Q: What does PBEsol give for Bi2AuAgSr2 (P-4m2) (uniaxially strained by -1% along [100])?
A: The density of states within about 0.2 eV of the Fermi level is 0.092 states/eV per atom, the energy relative to the unstrained cell is 0.499 meV/atom and the uniaxial stress, positive in tension is -0.543 GPa.

Q: What does SevenNet-l3i5 (machine-learned potential) give for SnIn2FeO6 (R3)?
A: The shear modulus (Hill average) is 45.42 GPa, the Young's modulus (Hill average) is 122.6 GPa, the elastic constant C11 is 226.3 GPa, the elastic constant C12 is 126.5 GPa, the elastic constant C13 is 91.50 GPa and the elastic constant C33 is 172.2 GPa.

Task: estimate the HSE06 result for InSiO3 (P-31m).
Answer: computed smallest direct gap 3.501 eV and hole mass (harmonic mean over directions) 0.971 m_e

Task: estimate the r²SCAN result for YSH (P-6m2).
Answer: computed band gap 2.18 eV

Task: estimate the AM05 result for Ga2F3 (C2/m) (remark: doubtful).
Answer: hole mass (harmonic mean over directions) 2.340 m_e

Q: What does WC give for Pt2Mo-type Ni2V (Immm)?
A: The computed band gap is 0.00 eV.

Q: What does PBEsol give for TcNa2F6 (P-3m1) (remark: doubtful: the average over energy may be far from the value at the Fermi level itself, and can even change the other way)?
A: The density of states within about 0.2 eV of the Fermi level is 1.600 states/eV per atom.

Q: What does r²SCAN give for D019 V3Sn (P63/mmc) (-1% biaxial strain in the (0001) plane)?
A: The volume is 15.2 Å³/atom.
Experiment gives unstrained V3Sn (P63/mmc) a volume of 15.99 Å³/atom (diffraction).

Task: estimate the r²SCAN+SOC result for ordered ScZrSe1.5S1.5 (Pm) (remark: doubtful).
Answer: density of states within about 0.2 eV of the Fermi level 0.267 states/eV per atom

Task: estimate the r²SCAN result for OsMnCsO6 (P312).
Answer: largest spin moment on one atom 2.785 μB

Q: What does DD-r²SCANH give for SnCl3Br (Pmn2_1) (under 1 GPa)?
A: The computed smallest direct gap is 6.025 eV.

Q: What does r²SCAN+D3(BJ) give for MoSTe (P6_3mc)?
A: The elastic constant C33 is 62.71 GPa, the elastic constant C44 is 20.94 GPa and the Poisson's ratio (Hill average) is 0.209.

Q: What does LDA give for CrS (chromium(II) sulfide) (P6_3/mmc) ((0001) biaxial strain, ε = -1.2%)?
A: The density of states within about 0.2 eV of the Fermi level is 1.347 states/eV per atom, the mean Fermi velocity is 1.900 10⁵ m/s, the largest spin moment on one atom is 1.042 μB, the magnetocrystalline anisotropy (positive for an easy axis) is 0.056 meV/atom, the magnetocrystalline anisotropy per volume (positive for an easy axis) is 0.748 MJ/m³ and the orbital moment of the most magnetic element is -0.042 μB.
In experiments on unstrained CrS (monoclinic, C2/c), the ordered moment is 3.4 μB (for Cr, neutron diffraction).

Task: estimate the PBEsol result for Al2Pt5U (I4/mmm).
Answer: lowest optical phonon at the zone centre (negative if imaginary) 63.49 cm⁻¹

Q: What does HSE06 give for HgSn2Pb2S5 (Cm) (remark: doubtful)?
A: The hole mass (harmonic mean over directions) is 0.546 m_e.

Q: What does r²SCAN give for Cu2Pt9Ti (P4/mmm)?
A: The density of states within about 0.4 eV of the Fermi level is 0.846 states/eV per atom.